Compound & Symmetry & System & Functional & Remark & Result & experimental value \\
\hline
HgZn5Te6 & Cm & -1% biaxial strain in the (100) plane & LDA & - & computed min. direct gap 0.793 eV & - \\
NbC & P-6m2 & on the lattice of NbN & PBE & - & average DOS within approximately ±0.2 eV of the Fermi level 0.739 states/eV per atom; ⟨v$_F$⟩ 4.014 10⁵ m/s; Drude ħω_p (rms average over x, y and z) 5.726 eV; bare in-plane plasma frequency ω$_p$,ab 5.754 eV; Drude ħω_p (c-axis component) 5.669 eV; orientation-averaged ρλ product 6.834 10⁻¹⁶ Ω m² & - \\
orthorhombic Ti$_2$TaCo$_6$Al$_3$ & Pmm2, #25 & - & LDA & - & average DOS within approximately ±0.4 eV of the Fermi level 0.761 states/eV per atom; maximum site-projected spin moment 0.001 μ_B & - \\
rhombohedral Li$_2$IrFeO$_4$ & R$\bar{3}$m, #166 & under 3 GPa & PBE & doubtful: the run may have ended in a false, metastable or unconverged electronic or spin state & (V − V$_0$)/V$_0$ -2.216 % & - \\
RbSO2F (rubidium fluorosulfite) & P21/m, No. 11 & (001) biaxial strain, ε = +2% & mBJ & - & computed min. direct gap 5.919 eV & - \\
monoclinic ordered Sn$_{0.5}$Ge$_{0.5}$S & Cc, #9 & - & PBEsol & doubtful & CBM effective mass 0.24 m_0 & - \\
monoclinic Zr$_3$Nb$_2$Cr$_3$N$_8$ & Pm, #6 & - & PBEsol & - & net magnetization 0.40 μB/atom & - \\
rhombohedral YScIn$_2$O$_6$ & R3, #146 & - & MACE-MPA-0 (machine-learned potential) & - & lowest Γ-point phonon frequency excluding acoustic modes (imaginary reported as negative) 134.0 1/cm & - \\
rhombohedral ZrVWC$_2$ & R3m, #160 & - & PET-OMAD-S (machine-learned potential) & - & average volume per atom 11.9 A^3/atom & - \\
monoclinic WAs$_2$ & C2/m, #12 & (010) plane strained biaxially by -0.8% & PBE & - & a-axis lattice constant 9.093 Å; lattice parameter b 3.371 Å; c lattice constant 7.681 Å; D$_{calc}$ 10.78 g/cm3; mean NN distance 2.555 Å; shortest center-to-vertex distance in the As coordination polyhedron 2.450 Å & WAs2 (C2/m): a = 9.079, b = 3.318, c = 7.692 Å (on the paper's own axes) \\
SnGeO4 & I41md & -1.5% biaxial strain in the (001) plane & PBEsol & - & lowest Γ-point phonon frequency excluding acoustic modes (imaginary reported as negative) 108.0 1/cm & - \\
PdPb2 & I4/mcm & - & PBE & - & average DOS within approximately ±0.2 eV of the Fermi level 0.488 states/eV per atom & - \\